Simulation summary

CsMgBeCl5 [P1] by r2SCAN0 → mean atomic volume 29 Å³ per atom
MgCd3Zn2Se6 [P3m1], +0.8% biaxial strain in the (11-20) plane by r2SCAN meta-GGA → mean atomic volume 27 Å³ per atom
ScPtCuIn [F-43m, no. 216] by HSE12 → mean atomic volume 17 Å³ per atom
RuCd2 [P4/mmm] by rSCAN → mean atomic volume 21 Å³ per atom
RaMgPH [P3m1, no. 156] by PET-MAD-S 1.6+D3(BJ) (machine-learned potential) → mean atomic volume 23 Å³ per atom
CaZn3Al4 [P4/mmm, no. 123] by PET-MAD-S 1.6 (machine-learned potential) → mean atomic volume 18 Å³ per atom
HfTi2O [Cmmm, no. 65] by DFT (PBEsol) → mean atomic volume 14 Å³ per atom
Pd3Zn [I4/mmm] by r2SCAN meta-GGA → mean atomic volume 15 Å³ per atom
Ba2ZrTiN4 [P4mm, no. 99], biaxial ε∥ = +1.2%, (001) plane by DFT (PBEsol) → mean atomic volume 17 Å³ per atom
ErMnCo4 [F-43m, no. 216] by SevenNet-0 (machine-learned potential) → mean atomic volume 14 Å³ per atom
Ti3VRu4 [Im-3m, no. 229] by DFT (PBEsol) → mean atomic volume 14 Å³ per atom
Ag2ZnSn [I-4m2, no. 119] by optB88-vdW → mean atomic volume 20 Å³ per atom
Sr6S5Se [C2/m, no. 12] by HSE06 hybrid DFT → mean atomic volume 28 Å³ per atom
KAlSbH [R3m, no. 160], biaxial ε∥ = +1%, (0001) plane by vdW-DF3-opt1 → mean atomic volume 26 Å³ per atom
InGa2PAs2 [I-4m2] by BEEF-vdW → mean atomic volume 25 Å³ per atom
LiAgGa2S4 [I-4] by r2SCAN meta-GGA → mean atomic volume 21 Å³ per atom
Ca3SeC3 [Cmmm, no. 65] by SevenNet-l3i5 (machine-learned potential) → mean atomic volume 21 Å³ per atom
Ba2IrCu [R3m, no. 160], biaxial ε∥ = +0.75%, (0001) plane by r2SCAN meta-GGA → mean atomic volume 36 Å³ per atom
Cu2ZnSnS4 [I-4, no. 82], uniaxial strain ε = -1.5% along [001] by PBEsol+D3(BJ) → mean atomic volume 19 Å³ per atom; vs observed: unstrained Cu2ZnSnS4 (I-4): volume = 20.02 Å³/atom (293 K, diffraction)
In4BAs2PSb2 [Cm, no. 8], biaxial ε∥ = -1.6%, (001) plane by HSE06 hybrid DFT → mean atomic volume 26 Å³ per atom
Hf4CB3 [Pm-3m, no. 221] by MS0 → mean atomic volume 13 Å³ per atom
Cs2CaMgAs2 [P-4m2, no. 115] by r2SCAN+rVV10 → mean atomic volume 33 Å³ per atom
Ta5Rh [P4/mmm, no. 123] by SCAN+rVV10 → mean atomic volume 17 Å³ per atom
Ta2NbPt [P4/mmm, no. 123] by HSE06 hybrid DFT → mean atomic volume 17 Å³ per atom
PtZnGe4N4 [P42/mcm, no. 132] by r2SCAN meta-GGA → mean atomic volume 31 Å³ per atom
BaCaZn2Cd2 [P-3m1, no. 164] by r2SCAN meta-GGA → mean atomic volume 27 Å³ per atom
AgZn2I5 [P1] by PET-OMat-S (machine-learned potential) → mean atomic volume 44 Å³ per atom
YRuIn5 [P4/mmm, no. 123] by PET-MAD-S 1.6 (machine-learned potential) → mean atomic volume 23 Å³ per atom
CsLi2SeCl [I4mm] by PET-OMAD-S (machine-learned potential) → mean atomic volume 25 Å³ per atom
BeTe [P42/mnm] by SevenNet-l3i5 (machine-learned potential) → mean atomic volume 24 Å³ per atom
Nb2PdSi2 [Immm], +1.5% uniaxial strain along [100] by DFT (PBEsol) → mean atomic volume 15 Å³ per atom
Ag10InSn [C2/m, no. 12], biaxial ε∥ = -3%, (001) plane by DFT (PBEsol) → mean atomic volume 17 Å³ per atom